| Compound | Symmetry | Case | Theory | Remark | Result | measured |
|---|---|---|---|---|---|---|
| GaInN2 | No. 156 | - | GW (G0W0@PBE) | - | calculated E_g^dir 0.783 eV | In0.5Ga0.5N (alloy, wurtzite, P63mc): band gap 1.75 eV (film, 295 K, optical absorption) |
| TaRuIrCo | Pmmm | - | vdW-DF | doubtful: it includes the strain energy of another functional's geometry | enthalpy of formation -0.4 eV atom⁻¹ | - |
| VTi3Si4 | Pmmm | +1% biaxial strain in the (001) plane | MACE-MPA-0 (machine-learned potential) | - | total energy per atom referenced to zero strain 1.371 meV per atom; mean in-plane stress (negative in compression) 1.535 GPa | - |
| InSbSe2Te | - | nanosheet | GGA-PBE | doubtful | E_vac − E_VBM 5.6 eV | - |
| MgO6Pb2Te | No. 225 | +1.5% equibiaxial strain in (001) | PET-OMAD-S (machine-learned potential) | without LO-TO splitting | highest-frequency Γ mode without LO–TO splitting 738 cm⁻¹ | unstrained MgO6Pb2Te (Fm-3m): highest zone-centre phonon 761 cm⁻¹ (powder, Raman) |
| Cd3Os4Si3 | No. 12 | - | LDA | - | calculated bandgap 0.0 eV | - |
| SSe5Sn3 | - | nanosheet, in-plane ε_xx = ε_yy = +2% | r2SCAN+rVV10 | doubtful | electron affinity (EA) 5.3 eV | - |
| TaTe8V | No. 89 | +2.4% equibiaxial strain in (110) | GGA-PBE | - | strain component in the direction normal to (110) -0.930 % | - |
| CN3Zr6 | No. 146 | -1.5% equibiaxial strain in (0001) | PET-MAD-S 1.6 (machine-learned potential) | - | volume 14 Å³ per atom | - |
| MnGeS2 | C2/m | -1.5% biaxial strain in the (001) plane, other dimensions held | HSE | - | net magnetization 0.0 Bohr magnetons per atom | - |
| Ga2InO6Y | No. 164 | - | GGA-PBEsol | - | m_h* (harmonic average over directions) 1.957 mₑ; isotropic shear modulus μ (Hill approximation) 74.52 GPa; Young's modulus (Voigt–Reuss–Hill average) 196.5 GPa; c11 263.1 GPa; c12 134.3 GPa | - |
| HfN5Ti2Zr2 | No. 12 | +2% equibiaxial strain in (001) | GGA-PBE | - | volume 11 Å³ per atom | - |